DFT results

| compound | symmetry | method | result | lab value |
|---|---|---|---|---|
| NiCo₃ | P6₃/mmc | r2SCAN, harmonic | frequency of the lowest-lying optic mode at the Brillouin-zone centre (r²SCAN, imaginary taken as negative) 131 cm-1; highest optical phonon frequency at the Gamma point calculated with r2SCAN without LO/TO splitting 296 cm-1; r2SCAN minimum phonon frequency ω_min over cell-doubling modes (< 0 if imaginary) 111 cm-1; phonon ω_min (r2SCAN, negative if imaginary, else 0) 0 cm-1; highest phonon frequency calculated with r2SCAN 311 cm-1; mean phonon wavenumber at the r²SCAN level 216 cm-1 | - |
| zinc thiogallate | Fd-3m | r2SCAN, harmonic | frequency of the lowest-lying optic mode at the Brillouin-zone centre (r²SCAN, imaginary taken as negative) 75 cm-1; highest optical phonon frequency at the Gamma point calculated with r2SCAN without LO/TO splitting 397 cm-1; r2SCAN minimum phonon frequency ω_min over cell-doubling modes (< 0 if imaginary) 58 cm-1; phonon ω_min (r2SCAN, negative if imaginary, else 0) 0 cm-1; highest phonon frequency calculated with r2SCAN 397 cm-1; mean phonon wavenumber at the r²SCAN level 215 cm-1 | - |
| Nb₃YO₆ | P-62m | r2SCAN, harmonic | frequency of the lowest-lying optic mode at the Brillouin-zone centre (r²SCAN, imaginary taken as negative) 164 cm-1; highest optical phonon frequency at the Gamma point calculated with r2SCAN without LO/TO splitting 664 cm-1; r2SCAN minimum phonon frequency ω_min over cell-doubling modes (< 0 if imaginary) 66 cm-1; phonon ω_min (r2SCAN, negative if imaginary, else 0) 0 cm-1; highest phonon frequency calculated with r2SCAN 723 cm-1; mean phonon wavenumber at the r²SCAN level 390 cm-1 | - |
| Zn₁₁Lu | Pm-3m | r2SCAN, harmonic | frequency of the lowest-lying optic mode at the Brillouin-zone centre (r²SCAN, imaginary taken as negative) 37 cm-1; highest optical phonon frequency at the Gamma point calculated with r2SCAN without LO/TO splitting 236 cm-1; r2SCAN minimum phonon frequency ω_min over cell-doubling modes (< 0 if imaginary) 26 cm-1; phonon ω_min (r2SCAN, negative if imaginary, else 0) 0 cm-1; highest phonon frequency calculated with r2SCAN 236 cm-1; mean phonon wavenumber at the r²SCAN level 138 cm-1 | - |
| BaO | P-43m | r2SCAN, harmonic | frequency of the lowest-lying optic mode at the Brillouin-zone centre (r²SCAN, imaginary taken as negative) 72 cm-1; highest optical phonon frequency at the Gamma point calculated with r2SCAN without LO/TO splitting 452 cm-1; r2SCAN minimum phonon frequency ω_min over cell-doubling modes (< 0 if imaginary) -20 cm-1; phonon ω_min (r2SCAN, negative if imaginary, else 0) -20 cm-1; highest phonon frequency calculated with r2SCAN 476 cm-1 | BaO (Fm-3m): highest zone-centre phonon = 146 cm⁻¹ (infrared TO mode) |
| lonsdaleite germanium | - | r2SCAN, harmonic | frequency of the lowest-lying optic mode at the Brillouin-zone centre (r²SCAN, imaginary taken as negative) 59 cm-1; highest optical phonon frequency at the Gamma point calculated with r2SCAN without LO/TO splitting 295 cm-1; r2SCAN minimum phonon frequency ω_min over cell-doubling modes (< 0 if imaginary) 53 cm-1; phonon ω_min (r2SCAN, negative if imaginary, else 0) 0 cm-1; highest phonon frequency calculated with r2SCAN 295 cm-1; mean phonon wavenumber at the r²SCAN level 191 cm-1 | highest zone-centre phonon = 299 cm⁻¹ (4-layer polytype, powder, Raman) |
| CoB | Pnma | r2SCAN, harmonic | frequency of the lowest-lying optic mode at the Brillouin-zone centre (r²SCAN, imaginary taken as negative) 202 cm-1; highest optical phonon frequency at the Gamma point calculated with r2SCAN without LO/TO splitting 735 cm-1; r2SCAN minimum phonon frequency ω_min over cell-doubling modes (< 0 if imaginary) 137 cm-1; phonon ω_min (r2SCAN, negative if imaginary, else 0) 0 cm-1; highest phonon frequency calculated with r2SCAN 789 cm-1; mean phonon wavenumber at the r²SCAN level 418 cm-1 | - |
| magnesium selenide | P4₂22 | r2SCAN, harmonic | frequency of the lowest-lying optic mode at the Brillouin-zone centre (r²SCAN, imaginary taken as negative) 39 cm-1; highest optical phonon frequency at the Gamma point calculated with r2SCAN without LO/TO splitting 405 cm-1; r2SCAN minimum phonon frequency ω_min over cell-doubling modes (< 0 if imaginary) -32 cm-1; phonon ω_min (r2SCAN, negative if imaginary, else 0) -32 cm-1; highest phonon frequency calculated with r2SCAN 405 cm-1 | - |